Simulation summary

Formula, Symmetry, System, Functional, Remark, Result, experiment
AlBN2 (11-20) surface, "P3m1, no. 156", d_slab = 5.7 Å, PET-OMat-S (machine-learned potential), -, surface energy σ 0.5 J m-2, -
HfOSi (100) surface, "P4/nmm, no. 129", d_slab = 6.5 Å, DFT (PBEsol), -, surface energy σ 1.2 J m-2, -
AsGa2In2Sb3, "Cm, no. 8", -, PET-MAD-S 1.6+D3(BJ) (machine-learned potential), -, mean atomic volume 30 Å^3/atom, -
ordered W0.5Mo0.5S2, "P-6m2, no. 187", "substitutional Nb on the W site, 1 of 4 replaced", r2SCAN+rVV10, -, calculated maximum bandgap in the neighbourhood of the Fermi energy 0.392 eV; calculated electronic gap between occupied and empty levels 0.000 eV, "undoped W0.5Mo0.5S2 (alloy, P63/mmc): band gap = 1.4 eV (photoluminescence at ambient conditions)"
NiAs-type CrSb (10-10) surface, "P6_3/mmc, no. 194", d_slab = 6.8 Å, r2SCAN+rVV10, -, work function 5.1 eV, -
B3 AlAs (110) surface, -, d_slab = 6.1 Å, HSE06 hybrid DFT, -, E_vac − E_CBM 4.9 eV, AlAs (F-43m): electron affinity = 3.5 eV (approximate value)
CSi, "I-4m2, no. 119", "substitutional P on the C site, +1% (001) epitaxial strain, dopant fraction 1/16", DFT (PBE), -, unit cell dimension a 3.133 Å; c lattice constant 4.429 Å; average bond length at the dopant site (4 nearest neighbors) 2.178 Å; volumetric strain based on volume per atom 1.924 %, -
GaIn2N3, "P3m1, no. 156", "neutral H at an interstitial site, vs. pure elements, 36 atoms/cell", SevenNet-0 (machine-learned potential), -, E_form 0.3 eV, -
AgBiAsI, R3m, "(11-20) surface, 10.4 Å film", DFT (PBE), "doubtful: the cells may differ in a second way, such as a distortion that only some of them made, so their differences needn't come from the stated change", VBM depth below vacuum 5.1 eV, -
Ce2Cu3Zn, "Cm, no. 8", -, DFT (PBEsol), -, electronic density of states near the Fermi level (within about 0.2 eV) 1.394 states/eV per atom, -
In2SbAs, P-4m2, -, DFT (PBE), -, calculated density 5.416 g/cm³; ⟨dNN⟩ 2.740 Å; As–neighbour distance averaged over the 4 closest atoms 2.710 Å; Sb–neighbour distance averaged over the 4 closest atoms 2.830 Å, -
rock-salt ScN, Fm-3m, "(110) surface, 12.7 Å film", DFT (PBEsol), -, ⟨dNN⟩ 2.136 Å; z_max − z_min of the slab's atomic positions 10.85 Å; closest atom–atom distance 2.091 Å, -